DFT results

compound & space group & system & functional & remark & EA [eV] & experiment \\
\hline
trigonal indium gallium phosphide In2GaP3 & P3m1, no. 156 & (11-20) surface plane, film thickness 6.1 Å & HSE06@PBE & - & 4.52 & - \\
hexagonal ordered InTe0.5Se0.5 & P63mc, no. 186 & 2D form, 1-layer & HSE06 & doubtful & 3.88 & - \\
rhombohedral PbAs2Se2Te2 & R-3m, no. 166 & 2D form, 2L & r²SCAN+rVV10 & - & 4.53 & - \\
rhombohedral scandium indium oxide ScInO3 & R3c, no. 161 & (11-20) surface plane, film thickness 5.4 Å & PBEsol & - & 4.51 & - \\
ilmenite-type LiNbO3 & R-3, no. 148 & (10-11) surface plane, film thickness 4.3 Å & HSE06@PBE & - & 3.25 & LiNbO3 (R3c): electron affinity 1.5 eV \\
InGa3As3Sb & Cm & (010) surface, 10.4 Å film & PBE+D3 & - & 4.13 & - \\
trigonal indium gallium aluminum arsenide InGaAlAs3 & P3m1, no. 156 & (11-20) surface plane, film thickness 6.2 Å & LDA & - & 4.80 & - \\
chalcopyrite CuGaSe2 & - & (110) surface plane, film thickness 8.0 Å & HSE06 & - & 3.85 & CuGaSe2 (I-42d): electron affinity 4 eV \\
rock-salt SrTe & - & (110) surface plane, film thickness 11.9 Å & SCAN & - & 2.42 & SrTe (Fm-3m): electron affinity 2.4 eV (temperature dependence of conductivity and thermionic emission) \\
tetragonal CuBiOTe & P4/nmm, no. 129 & (100) surface plane, film thickness 4.0 Å & r²SCAN+rVV10 & - & 3.70 & - \\
zirconium tin selenide ZrSnSe4 & - & neutral tin vacancy (VSn) in a sheet, 36-atom supercell & PBE & - & 5.63 & - \\
Ge & - & (001) surface plane, 7.1 Å slab, dangling bonds saturated with H & PBE0@PBE & - & 2.61 & - \\
orthorhombic indium gallium phosphide InGa2P3 & Cmc21, no. 36 & (110) surface plane, film thickness 11.7 Å & HSE06@PBE & - & 3.54 & - \\
brizziite (NaSbO3) & - & (11-20) surface plane, film thickness 10.7 Å & LDA & - & 5.23 & - \\
rock-salt SrSe & Fm-3m, no. 225 & (110) surface plane, film thickness 6.6 Å & r²SCAN & - & 2.35 & SrSe (Fm-3m): electron affinity 1.77 eV (temperature dependence of conductivity and thermionic emission) \\
hexagonal BAs & P63/mmc, no. 194 & 2D form, 1-layer & LDA & - & 4.41 & - \\
orthorhombic ordered HgSe0.5Te0.5 & Pmc21, no. 26 & (110) surface plane, film thickness 11.6 Å & HSEsol & - & 4.66 & - \\
hexagonal LaCl3 & P63/m & (0001) surface, 4.4 Å film & PBE & - & 3.70 & - \\
orthorhombic ordered SnS0.5Se0.5 & Pmn21, no. 31 & (100) surface plane, film thickness 6.2 Å & LDA & - & 4.49 & - \\
wurtzite ZnO & P63mc & (10-10) surface, 11.4 Å film & HSE06@PBE & - & 4.85 & electron affinity 4.6 eV ((10-10) face) \\
ordered Mg0.5Zn0.5O & - & (11-20) thin film, roughly 8 Å in thickness, a {110} face of the cubic parent, outermost magnesium substituted with nickel & PBE & - & 4.89 & - \\
MgZn3S2Te2 & P3m1 & (11-20) surface, 4.2 Å film & PBE & - & 3.01 & - \\
monoclinic ordered Si1.5Ge0.5C & C2, no. 5 & (100) surface plane, film thickness 14.9 Å & HSE06@PBE & - & 4.73 & - \\
Nb2O5 & P21/m & sheet, 1 layer & optB88-vdW & - & 6.90 & Nb2O5 (phase not stated): electron affinity 4.25 eV \\